DFT results

GGA-PBEsol gives MnVAs2Br2 [Pm] ([010], [001] shear strain component = +4.5%) (remark: doubtful) a density of states N(E) averaged over approximately E_F ± 0.2 eV of 0.415 states/eV per atom and a spin polarisation of the electronic states near the Fermi level of 7.17 %. LDA predicts that MgB2H8 [P42nm] has a direction-averaged hole mass m_h (harmonic mean) of 1.857 m_0. Experiment gives GaSb (F-43m) a = 6.095 Å (diamond-like) and a density of 5.614 g/cm³ (zincblende). LDA predicts that zinc-blende gallium antimonide has an a-axis lattice constant of 6.059 Å, a ρ of 5.717 g/cm^3 and a nearest-neighbor distance averaged over all atoms of 2.624 Å. r²SCAN+rVV10 predicts that Ru2NiAl3 [Pmmm] has a computed electronic band gap of 0.00 eV. GGA-PBE predicts that GaTaCl8 [P2] (remark: doubtful) has a direction-averaged hole mass m_h (harmonic mean) of 4.024 m_0. GGA-PBEsol gives LaAgOSe [I41md] a computed min. direct gap of 1.148 eV. GGA-PBE predicts that Pd2Si3 [P-3m1] has a ρ of 6.153 g/cm^3, a nearest-neighbor distance averaged over all atoms of 2.488 Å, an a-axis lattice constant of 4.016 Å, a length of lattice vector c of 5.739 Å and a ⟨d_NN⟩ (Pd site, 7-fold coordination) of 2.543 Å. PBE+D3 predicts that ordered In0.25Ga0.75Se [Cm] (uniaxial [100] strain of +2.25%) has a direction-averaged hole mass m_h (harmonic mean) of 0.230 m_0. GGA-PBE predicts that ZrHfSi2 [Pmc21] has a heat of formation of -0.88 eV/atom. r²SCAN gives ordered YSc1.5AlIn0.5N4 [Pmm2] an a-axis lattice constant of 3.169 Å, a unit-cell edge length b of 4.634 Å, a length of lattice vector c of 12.75 Å, a ρ of 5.266 g/cm^3, a nearest-neighbor distance averaged over all atoms of 2.190 Å and a shortest Y–X distance (X in the first shell) of 2.281 Å. GGA-PBE predicts that TaMo [P4/nmm] has a volume per atom of 16.9 Å³ per atom. GGA-PBEsol predicts that Ta3VO10 [Cm] has a volume per atom of 17.4 Å³ per atom. GGA-PBEsol gives a sheet of Ge2N2Te a nearest-neighbor distance averaged over all atoms of 2.115 Å, a thickness between the outermost atoms of 7.132 Å, an a-axis lattice constant of 3.120 Å and a ⟨d_NN⟩ (N site, 3-fold coordination) of 1.916 Å. Experiment gives SiO2 (P42/mnm) an optical gap of 8.75 eV (single crystal, 290 K, optical absorption threshold). HSE06@PBE gives stishovite (silica) [P42/mnm] a computed electronic band gap of 7.85 eV. PBE+D3(BJ) predicts that CdPbO2 [P21/m] has a ρ of 7.651 g/cm^3, a nearest-neighbor distance averaged over all atoms of 2.229 Å, an a-axis lattice constant of 5.353 Å, a unit-cell edge length b of 4.007 Å, a length of lattice vector c of 7.158 Å and a lattice angle β of the conventional cell of 96.25 degrees. GGA-PBE gives Y2Co3P4 [Ibam] a total magnetic moment per atom of 0.16 Bohr magnetons per atom. GGA-PBE predicts that HfNbZrTiO8 [I-4] (+2.4% equibiaxial strain in (001)) has a maximum spin magnetic moment on a single atom of 0.428 Bohr magnetons and an avg. in-plane stress (+ = tension) of 9.834 GPa. GGA-PBEsol predicts that CoCu [Pmm2] (+0.75% equibiaxial strain in (001)) has an a-axis lattice constant of 2.491 Å, a unit-cell edge length b of 3.578 Å, a length of lattice vector c of 7.428 Å, a ρ of 9.214 g/cm^3, a nearest-neighbor distance averaged over all atoms of 2.440 Å and a shortest Cu–X distance (X in the first shell) of 2.418 Å. GGA-PBEsol predicts that Ga3AlIn2N6 [P31m] ([1-100] axis strained by +3%, remaining dimensions unchanged) has a CBM effective mass of 0.12 m_0. WC gives ScInGa2S6 [R3] a volume per atom of 19.9 Å³ per atom. PET-OMat-S+D3(BJ) (machine-learned potential) gives ordered Sc0.5In0.25Al0.25N [P4/mmm] a heat of formation of -1.26 eV/atom. PBE+SOC gives TiVMoN3 [P3m1] (at 6 GPa) a density of states N(E) averaged over approximately E_F ± 0.2 eV of 0.519 states/eV per atom. GGA-PBEsol gives SmGd [P63/mmc] a volume per atom of 32.5 Å³ per atom. Experiment gives CuSe (P63/mmc) a volume of 19.31 Å³/atom (diffraction). GGA-PBEsol gives klockmannite CuSe [P63/mmc] a volume per atom of 19.5 Å³ per atom. MACE-MPA-0 (machine-learned potential) gives HgIn2As2Br2 [C2] ([001], [010] shear strain component = +2.25%) (remark: doubtful: it relaxed to a cell whose proportions differ from the given one's by over 8%) a strain energy of 0.327 meV/atom and a σ_shear of 0.135 GPa. SevenNet-l3i5+D3(BJ) (machine-learned potential) predicts that wurtzite cadmium telluride (+2% equibiaxial strain in (11-20)) has a strain energy of 4.518 meV/atom and an avg. in-plane stress (+ = tension) of 1.059 GPa. PET-OMat-S (machine-learned potential) predicts that Ti2PtCo [P4/mmm] has a lowest Γ-point phonon frequency excluding acoustic modes (imaginary reported as negative) of 113.3 cm⁻¹. GGA-PBE gives W2MoN3 [P3m1] (+1% biaxial strain in the (0001) plane) a volume per atom of 12.0 Å³ per atom. TPSS predicts that dicalcium germanide (Ca2Ge) [P63/mmc] (under 2 GPa) has a density of states N(E) averaged over approximately E_F ± 0.2 eV of 0.079 states/eV per atom. GGA-PBEsol gives Zn7SSe6 [Imm2] an a-axis lattice constant of 3.960 Å, a unit-cell edge length b of 27.72 Å, a length of lattice vector c of 5.593 Å, a ρ of 5.212 g/cm^3, a nearest-neighbor distance averaged over all atoms of 2.407 Å and a shortest S–X distance (X in the first shell) of 2.332 Å. rSCAN gives BeSc2P2S [P-6m2] (remark: doubtful: it includes the strain energy of another functional's geometry) a heat of formation of -1.15 eV/atom. When ZnO (P63mc) is measured, the volume is 11.90 Å³/atom (293 K, diffraction). PET-OMat-S (machine-learned potential) predicts that zinc oxide (ZnO) [F-43m] has a volume per atom of 12.4 Å³ per atom.